Calculated properties

PET-OMat-S (machine-learned potential) gives GaAlNP (P3m1, #156) a volume of 15.4 Å³/atom.
LDA gives ZnSnO3 (R3c) a volume of 11.1 Å³/atom.
MACE-MPA-0 (machine-learned potential) predicts that Ag (Im-3m) has a volume of 18.3 Å³/atom. In experiments on Ag (Fm-3m), the volume is 16.87 Å³/atom (diffraction).
r²SCAN predicts that AgAu2In (F-43m) has a volume of 18.4 Å³/atom.
PBE predicts that Ca2BiTaO6 (I4/m) has a volume of 14.4 Å³/atom.
SCAN predicts that hexagonal-diamond Ge (P63/mmc) has a volume of 22.9 Å³/atom. Experiment gives Ge (Fd-3m) a volume of 22.64 Å³/atom (298 K, diffraction).
LDA predicts that Cs2NaYCl6 (P4/mmm) (P4/mmm order with 33% unlike pairs) has a volume of 28.8 Å³/atom. Experimentally, Cs2NaYCl6 (Fm-3m) has a volume of 30.97 Å³/atom (diffraction).
PBEsol predicts that cubic tungstia has a volume of 13.8 Å³/atom. Experimentally, WO3 (P21/c) has a volume of 13.22 Å³/atom (diffraction).
PET-MAD-S 1.6 (machine-learned potential) predicts that PbSe (F-43m) has a volume of 39.8 Å³/atom. Measurements on PbSe (Fm-3m) find a volume of 28.67 Å³/atom (298 K, diffraction).
MACE-MPA-0 (machine-learned potential) gives magnesium cadmium copper oxide (MgCdCuO3) (P3m1, #156) a volume of 13.5 Å³/atom.
PBE predicts that calcium manganese nitride (Ca2Mn2N) (P4/mmm, #123) (under biaxial strain of +1% in the (001) plane) has a volume of 19.5 Å³/atom.
PBE predicts that FeIrMn2 (Fm-3m) has a volume of 12.6 Å³/atom.
PET-OMat-S (machine-learned potential) gives ScTlMo2O8 (P-3m1) (+1.2% uniaxial strain along [0001]) a volume of 19.3 Å³/atom.
PBE+D3(BJ) gives WSTe (R3m, #160) a volume of 20.6 Å³/atom.
PBE gives AgCuAu2Sn2 intermetallic (Immm, #71) a volume of 19.9 Å³/atom.
PBEsol gives LaAl4 intermetallic (I4/mmm, #139) a volume of 20.8 Å³/atom.
MACE-MPA-0 (machine-learned potential) gives FeCoNi intermetallic (P2/m, #10) ([001] axis strained uniaxially by -0.8%) a volume of 11.3 Å³/atom.
rigid-ion Morse (force field) gives barium zirconium tin oxide (Ba3ZrSn2O9) (P4/mmm, #123) a volume of 14.3 Å³/atom.
PET-OMat-S (machine-learned potential) gives gold lead tin phosphide (Au4PbSnP4) (Amm2, #38) a volume of 21.4 Å³/atom.
GFN1-xTB (tight binding) gives AlB4N5 (R3m, #160) a volume of 6.9 Å³/atom.
PBEsol predicts that C (R-3) has a volume of 5.5 Å³/atom. Experimentally, C (Fd-3m) has a volume of 5.67 Å³/atom (293 K, diffraction).
PBE predicts that PtCuAl4 intermetallic (P4/mmm, #123) has a volume of 17.2 Å³/atom.
rev-vdW-DF2 gives tetrabromostannane (P-43m, #215) a volume of 36.5 Å³/atom. As measured, SnBr4 (P21/c) has a volume of 38.96 Å³/atom (diffraction).
PET-OMat-S (machine-learned potential) predicts that GaAlAsSb (R3m) (+1% biaxial strain in the (0001) plane) has a volume of 27.5 Å³/atom.